DFT results

* α-Ga4GeO8, under an applied pressure of 3 GPa: DFT (PBE) lattice parameter along the a axis 12.27 angstrom, cell parameter along the b axis 3.039 angstrom, c 9.492 angstrom, density 5.505 g/cc, mean nearest-neighbour distance 1.867 angstrom, min. Ga–1NN distance 1.836 angstrom; vs expt.: Ga4GeO8 (C2/m): a = 12.169, b = 3.005, c = 9.414 Å (diffraction, on the paper's own axes)